DFT results

crystal & space group & experiment & method & mean atomic volume [A^3/atom] \\
\hline
Ga2Se2Te & I41md & volume = 28.26 Å³/atom (diffraction) & r2SCANh & 29.0 \\
boron monoselenide & P-3m1 & - & rev-vdW-DF2 & 16.4 \\